{"formula": "TiSi3O8", "sg": "Cmmm", "xc": "DFT-PBEsol", "remark": "without LO-TO splitting", "maximum zone-center phonon frequency (no LO-TO splitting) [cm⁻¹]": 897}
{"formula": "RuCoB2", "sg": "P21/m", "xc": "MACE-MPA-0 (machine-learned potential)", "remark": "doubtful: it relaxed to a cell whose proportions differ from the given one's by over 8%", "V/N [Å^3/atom]": 9}
{"formula": "InGaAlP3", "sg": "P3m1", "xc": "PET-OMat-S (machine-learned potential)", "formation energy from the elements [eV/atom]": -0.4}
{"formula": "Ru3Ir", "sg": "R-3m", "xc": "DFT-PBE", "calculated bandgap energy [eV]": 0.0}
{"formula": "Al3PAsSb", "sg": "Cm", "xc": "DFT-PBE", "remark": "doubtful", "m_h* (harmonic average over directions) [m₀]": 0.410}
{"formula": "Nb2CrN3", "sg": "I4/mmm", "xc": "DFT (LDA)", "remark": "not the ground state", "DOS near E_F (about ±0.2 eV) [states/eV per atom]": 0.542, "spin polarisation near the Fermi level [%]": 13.98, "largest local magnetic moment (spin contribution) [Bohr magnetons]": 2.329}
{"formula": "NiSi", "sg": "Pmmn", "case": "-2.25% [100] uniaxial strain", "xc": "DFT (r2SCAN)", "calculated bandgap energy [eV]": 0.0, "observed": "unstrained NiSi (Pnma): band gap = 0 eV (metallic, no gap)"}
{"formula": "PbSnRb2I6", "sg": "P4/mmm", "xc": "DFT-PBE", "effective mass of electrons [m₀]": 0.11}
{"formula": "Hf2Si2PI", "sg": "P4mm", "xc": "SevenNet-0 (machine-learned potential)", "remark": "doubtful: it relaxed to a cell whose proportions differ from the given one's by over 8%", "Voigt–Reuss–Hill shear modulus [GPa]": 32.01, "VRH-averaged elastic modulus E [GPa]": 81.29, "c11 [GPa]": 175.3, "c12 [GPa]": 93.24, "c13 [GPa]": 30.97, "c33 [GPa]": 40.46}
{"formula": "4H-SiC", "case": "under biaxial strain of +1.5% in the (0001) plane, other dimensions fixed", "xc": "PET-OMat-S (machine-learned potential)", "remark": "without LO-TO splitting", "maximum zone-center phonon frequency (no LO-TO splitting) [cm⁻¹]": 878, "observed": "unstrained SiC (3-layer polytype, F-43m): highest zone-centre phonon = 795 cm⁻¹ (Raman)"}
{"formula": "ordered Al2Se1.5Te1.5", "sg": "P2/m", "case": "biaxially strained by +1.5% in the (001) plane", "xc": "PBE+D3(BJ)", "a-axis lattice constant [Å]": 6.710, "b-axis lattice constant [Å]": 3.878, "cell length c [Å]": 9.447, "calculated density [g cm⁻³]": 5.022, "average nearest-neighbor distance [Å]": 2.603, "d_min(Te–first shell) [Å]": 2.658}
{"formula": "AlIn3PAs3", "sg": "R3m", "case": "biaxially strained by +1.5% in the (0001) plane", "xc": "DFT (LDA)", "remark": "doubtful: the gap is so narrow that the bands may be inverted", "m_h* (harmonic average over directions) [m₀]": 0.057}
{"formula": "Al", "xc": "DFT-PBE", "c44 [GPa]": 35.91, "Poisson's ratio (Voigt–Reuss–Hill average)": 0.320, "longitudinal wave velocity of the polycrystalline aggregate [km s⁻¹]": 6.691, "isotropic aggregate V_S [km s⁻¹]": 3.444, "Debye temperature derived from elastic moduli [K]": 450.9, "observed": "C44 = 29 GPa (fcc, single crystal), Poisson's ratio = 0.33 (>99.5% pure), longitudinal speed of sound = 6.4 km/s (plate (bulk) velocity), transverse speed of sound = 3080 m/s (mean value), Debye temperature = 390 K (fcc, calorimetric, approximate)"}
{"formula": "NiSBr", "sg": "Pmmn", "xc": "rev-vdW-DF2", "formation energy from the elements [eV/atom]": -0.5}
{"formula": "GaInO3", "sg": "R3c", "xc": "DFT (r2SCAN)", "calculated bandgap energy [eV]": 2.4, "observed": "GaInO3 (β-Ga2O3 type, C2/m): band gap = 3.3 eV (approximate)"}
{"formula": "Ga2Al4As3Sb3", "sg": "Cm", "xc": "BLYP", "V/N [Å^3/atom]": 28}
{"formula": "SrMg2N2", "sg": "P4mm", "case": "-0.5% uniaxial strain along [100]", "xc": "AM05", "effective mass of electrons [m₀]": 0.22}
{"formula": "HfZrSiO6", "sg": "P2", "case": "at p = 1.5 GPa", "xc": "DFT-PBEsol", "a-axis lattice constant [Å]": 5.674, "b-axis lattice constant [Å]": 6.365, "cell length c [Å]": 5.694, "calculated density [g cm⁻³]": 3.566, "average nearest-neighbor distance [Å]": 1.762, "d_min(O–first shell) [Å]": 1.623}
{"formula": "Bi2InGaO6", "sg": "R3", "xc": "MACE-MPA-0 (machine-learned potential)", "formation energy from the elements [eV/atom]": -1.5}
{"formula": "HgCd2BeTe4", "sg": "Pm", "xc": "PET-MAD-S 1.6 (machine-learned potential)", "incompressibility [GPa]": 41}
{"formula": "LaCsS2", "sg": "R-3m", "case": "under biaxial strain of +3% in the (0001) plane, other dimensions fixed", "xc": "DFT-PBEsol", "strain-induced change in total energy [meV atom⁻¹]": 16.31, "avg. in-plane stress (+ = tension) [GPa]": 2.627}
{"formula": "AlScY6N8", "sg": "P2/m", "xc": "rSCAN", "calculated direct gap E_g,dir [eV]": 0.576}
{"formula": "ScRh6AsP3", "sg": "P-6", "xc": "SCAN", "calculated bandgap energy [eV]": 0.0}
{"formula": "Sn3C5", "sg": "P-43m", "xc": "DFT-PBE", "formation energy from the elements [eV/atom]": 1.3}
{"formula": "cuprite Cu2O", "case": "uniaxial [111] strain of +3%, laterally clamped", "xc": "PBE+U", "remark": "without LO-TO splitting", "maximum zone-center phonon frequency (no LO-TO splitting) [cm⁻¹]": 564, "observed": "unstrained Cu2O (cuprite, Pn-3m): highest zone-centre phonon = 605 cm⁻¹ (single crystal, infrared reflectance with Kramers-Kronig transformation)"}
{"formula": "SnHf2Sr3O9", "sg": "P4/mmm", "xc": "DFT (r2SCAN)", "formation energy from the elements [eV/atom]": -3.3}
{"formula": "hexagonal VSi2", "case": "-1.6% [11-20] uniaxial strain", "xc": "DFT-PBEsol", "DOS near E_F (about ±0.2 eV) [states/eV per atom]": 0.588, "strain-induced change in total energy [meV atom⁻¹]": 3.991, "uniaxial stress σ (positive in tension) [GPa]": -6.293}
{"formula": "NiPdPtMn", "sg": "Pmmm", "xc": "DFT-PBE", "remark": "doubtful: it includes the strain energy of another functional's geometry", "formation energy from the elements [eV/atom]": -0.2}
{"formula": "IrCu7", "sg": "P4/mmm", "case": "-0.75% uniaxial strain along [110]", "xc": "DFT-PBEsol", "calculated bandgap energy [eV]": 0.0}
{"formula": "In2Sc2YN5", "sg": "R3m", "xc": "DFT-PBEsol", "formation energy from the elements [eV/atom]": -1.1}
{"formula": "IrPt3Si4", "sg": "Pm", "case": "+2.4% biaxial strain in the (010) plane", "xc": "DFT (r2SCAN)", "longest Ir–X distance (X = first-shell neighbor) [Å]": 2.984, "perpendicular strain ε_⊥ along the (010) normal [%]": -2.628}
{"formula": "ordered Sn0.5Ge0.5", "sg": "Imm2", "case": "under biaxial strain of +1% in the (001) plane, other dimensions fixed", "xc": "PBE+rVV10L", "DOS near E_F (about ±0.2 eV) [states/eV per atom]": 0.071}